Computed values

At the r²SCAN level, CdZn₃Se₃Te [R3m] shows a lattice constant a of 8.351 Å and a lattice constant c of 10.18 Å.

According to r²SCAN, Al₃B₃N₃Sb₂P [P31m] has a density of 4.453 g/cm³, a mean distance to the nearest neighbour of 1.829 Å, a lattice constant a of 5.747 Å, a lattice constant c of 5.606 Å, a mean distance from P to its 3 nearest neighbours of 1.917 Å and a mean distance from Sb to its 3 nearest neighbours of 2.246 Å.

At the MVS level, Sc₂TiAs₃(110) surface [I4/mmm] (10.6 Å thick) shows a calculated band gap of 0.0 eV.

According to SevenNet-0 (machine-learned potential), Pb substituting for In in HfTi2In [P4/mmm] (1 in 8) has a substitution energy of 0.2 eV.

According to HSE06, Cu incorporated on the Mg sublattice (CuMg) in Mg₂In₉Sn [P4/mmm] (on 1 of 4 sublattice sites) (remark: doubtful) has a substitution energy of 0.6 eV.

At the GGA-PBEsol level, MgZrSb [P4/nmm] shows a bulk modulus of 75 GPa.

At the HSE06 level, BeZnTe₂(112̄0) surface [P3m1] (6.2 Å thick) shows a mean distance to the nearest neighbour of 2.444 Å, a distance between the film's outermost nuclei of 4.628 Å and a shortest distance between two atoms of 2.362 Å.

According to GGA-PBEsol, Rh₄Al₃GaGe₂ [Cm] has a volume of 15 Å³/atom.

At the HSE06 level, a neutral C interstitial in Mg3ZrPt2 [Pmc21] (24-atom cell, from the pure elements) (remark: doubtful: it includes the strain energy of another functional's geometry) shows a formation energy of 0.9 eV.

At the LDA level, Fe2NiB [Pnma] shows a density of states within about 0.4 eV of the Fermi level of 0.921 states/eV per atom, a spin polarisation near the Fermi level of -9.15 % and a largest spin moment on one atom of 1.788 μB.

According to GGA-PBEsol, Cd incorporated on the Si sublattice (CdSi) in sinoite (Si₂N₂O) (on 1 of 16 sublattice sites) has a calculated widest gap near the Fermi level of 4.143 eV and a calculated gap between filled and empty levels of 0.000 eV.

At the LDA level, Ti₂VB₂ [P4/mbm] shows a density of states within about 0.4 eV of the Fermi level of 0.909 states/eV per atom.

According to GGA-PBEsol, neutral antisite Au on the Sb sublattice (AuSb) (10-fold site) in Au₇Sb₃ [P1̄] (30-atom simulation cell) has a mean outward shift of the defect site's first shell of neighbours of -0.054 Å and a largest shift of a host atom of 0.071 Å.

According to GGA-PBEsol, Ta substituting for Ru in hcp Ru [P63/mmc] (1 in 36) has a density of states within about 0.4 eV of the Fermi level of 0.806 states/eV per atom.

At the PET-OMAD-S (machine-learned potential) level, Bi incorporated on the Ge sublattice (BiGe) (site 1 of 3) in Sn₄Ge₃Si₃ [Cm] (on 1 of 9 sublattice sites) shows a substitution energy of 0.6 eV.

At the r²SCAN level, tetragonal Sr₂FeReO₆(100) surface (8.3 Å thick) (remark: doubtful) shows a magnetic moment of 0.4 μB/atom.

According to HSE06, Sc₆AsS₅ [C2/m] has a density of states within about 0.4 eV of the Fermi level of 0.382 states/eV per atom.

According to GGA-PBEsol, a neutral Mg-site vacancy (VMg) (site 1 of 2) in MgZnO₂ [Pmc2₁] (32-atom simulation cell) (remark: doubtful: the moment doesn't fit the electron count, so bands are partly filled on this k-mesh) has a calculated widest gap near the Fermi level of 1.649 eV and a calculated gap between filled and empty levels of 0.000 eV. Measurements on MgZnO2 (alloy, P63mc) find a band gap of 4.5 eV (film).

According to r2SCAN+rVV10, Co₄CuGa₅(110) surface [P4/mmm] (8.0 Å thick) (remark: doubtful) has a spin polarisation near the Fermi level of -25.82 %.

At the r²SCAN level, BeZnGe₂As₄ [I4̄] shows a bulk modulus of 75 GPa.

At the r²SCAN level, MgZn₂SSe₂(100) surface [I4̄m2] (9.9 Å thick) shows a surface energy of 0.5 J/m2.

At the PET-OMat-S (machine-learned potential) level, neutral antisite As on the P sublattice (AsP) (site 3 of 4) in In₅AlP₄As₂ [Pm] (24-atom cell, μi = μi(pure element)) shows a formation energy of 0.1 eV.

According to PBEsol+D3, the (110) surface of BaZnP [C2/m] (11.7 Å film) has an electron affinity of 2.5 eV.

At the HISS level, a neutral S interstitial (Sᵢ) in Cd₂HgZnS₄ [I4̄] (32-atom simulation cell) shows a calculated widest gap near the Fermi level of 2.118 eV and a calculated gap between filled and empty levels of 2.118 eV.